Calculated properties

Within PET-OMat-S (machine-learned potential), Sn3N4 (P31c) is found to have an E_f of 0.25 eV/atom. MnFe2Co2Ni7 (P-4m2) was studied in DFT-PBEsol, where its density of states N(E) averaged over approximately E_F ± 0.4 eV equals 0.899 states/eV per atom, its near-E_F spin polarization equals -24.37 % and its largest on-site spin moment equals 2.883 μB. NbP (P6_3/mmc) was studied in DFT-PBE, where its bulk modulus K equals 172 GPa. As measured, NbP (I41md) has a bulk modulus of 207 GPa (synchrotron XRD in a diamond anvil cell). Cs2AgSbCl6 double perovskite ((110)-plane biaxial strain: -1%) was studied in DFT-PBEsol, where its density ρ equals 4.023 g/cm3, its average nearest-neighbour interatomic distance equals 2.838 Å, its shortest Cs nearest-neighbour distance equals 3.698 Å, its largest Cs–ligand distance in the first coordination shell equals 3.778 Å and its strain perpendicular to the (110) plane equals 1.128 %. Within PET-OMat-S (machine-learned potential), Al3PAs2 (Imm2) is found to have a G_H of 41.38 GPa, a Young's modulus (Voigt–Reuss–Hill average) of 104.1 GPa, an isotropic Poisson ratio (VRH) of 0.258, a Vickers hardness H_V from an empirical formula of 6.249 GPa, a longitudinal sound velocity v_l (polycrystalline) of 6.293 km/s and a transverse wave speed c_T in a polycrystalline solid of 3.593 km/s. Within DFT-r2SCAN, CuAl3 (C2/m) is found to have a volume of 14.7 Å3/atom. ZrMoN2 (P-6m2) was studied in DFT-PBEsol, where its density of states N(E) averaged over approximately E_F ± 0.2 eV equals 0.417 states/eV per atom, its Fermi-surface average of v_F equals 4.782 10⁵ m/s, its G_H equals 69.79 GPa, its Young's modulus (Voigt–Reuss–Hill average) equals 191.7 GPa, its second-order elastic constant C11 equals 335.1 GPa and its second-order elastic constant C12 equals 269.3 GPa. beta′-AgZn (Pm-3m) (+2.25% shear strain between [001] and [110]) was studied in r2SCAN+D3(BJ), where its density of states N(E) averaged over approximately E_F ± 0.2 eV equals 0.230 states/eV per atom, its Fermi-surface average of v_F equals 14.82 10⁵ m/s, its E_strained − E_unstrained equals 1.260 meV per atom and its shearing stress equals 1.413 GPa. Within DFT-PBEsol, Li2Nb2O3Te3 (R3) is found to have a density of states N(E) averaged over approximately E_F ± 0.2 eV of 0.515 states/eV per atom. Within HSE06@PBE, MoWO6 (P4mm) (+2.4% biaxial strain in the (110) plane, other dimensions held) (remark: doubtful: the cells may differ in a second way, such as a distortion that only some of them made, so their differences needn't come from the stated change) is found to have a theoretical lowest direct bandgap of 1.403 eV. K2NiF4-type Sr2HfO4 ((100)-plane biaxial strain: -0.8%) was studied in DFT-PBE, where its E_strained − E_unstrained equals 1.985 meV per atom and its mean in-plane stress (negative in compression) equals -2.385 GPa. Within optB88-vdW, HfZrSnS6 (P3m1) (-2% biaxial strain in the (0001) plane) is found to have a theoretical electronic band gap of 0.67 eV. Within DFT-PBE, Tl2BrI (P4/mmm) is found to have a lowest Γ-point phonon frequency excluding acoustic modes (imaginary reported as negative) of 11.37 cm⁻¹ and a mean electronic dielectric constant ε_∞ of 6.228. Fe8Co7Ni (P4/mmm) (at 6 GPa) was studied in DFT-PBE, where its volume strain ε_V equals -2.945 %. Within revPBE, Ga3N2As (I-4m2) is found to have a theoretical electronic band gap of 0.00 eV. Within rVV10, CdSiSeTe2 (R3m) (-3.6% biaxial strain in the (0001) plane) (remark: doubtful) is found to have an E_strained − E_unstrained of 20.61 meV per atom. Within MACE-MPA-0+D3(BJ) (machine-learned potential), ordered In0.5Ga0.5S (P-6m2) ((0001)-plane biaxial strain: +4.5%) (remark: without LO-TO splitting) is found to have a maximum zone-center phonon frequency (no LO-TO splitting) of 294 cm⁻¹. ordered PbS0.5Se0.5 (P4/nmm) (under +2.25% shear between [100] and [001]) was studied in DFT (LDA), where its E_strained − E_unstrained equals 0.522 meV per atom and its shearing stress equals 0.305 GPa. Cd2ZnCl6 (P-3m1) was studied in r2SCAN+D3(BJ), where its volume equals 23.4 Å3/atom. Within DFT (LDA), Nb8C5N (Cmmm) ((010)-plane biaxial strain: -1.5%) is found to have a volume of 11.8 Å3/atom. GaInNAs (R3m) was studied in rVV10, where its length of lattice vector a equals 3.166 Å, its lattice constant c equals 26.66 Å, its density ρ equals 5.888 g/cm3, its average nearest-neighbour interatomic distance equals 2.183 Å, its shortest Ga nearest-neighbour distance equals 1.947 Å and its largest Ga–ligand distance in the first coordination shell equals 1.947 Å. 2H-Si0.5Ge0.5 was studied in optB86b-vdW, where its E − E(Imm2) equals 27.48 meV per atom. Ti2Ru4PtAl3 (R3m) (+3% axial strain along [0001] at fixed cross-section) was studied in DFT-PBE, where its density of states N(E) averaged over approximately E_F ± 0.2 eV equals 0.364 states/eV per atom, its E_strained − E_unstrained equals 12.45 meV per atom and its uniaxial stress (+ tensile, − compressive) equals 9.229 GPa. LiAgTaNbO6 (R3) was studied in DFT-PBE (remark: doubtful), where its direction-averaged hole mass m_h (harmonic mean) equals 1.911 mₑ.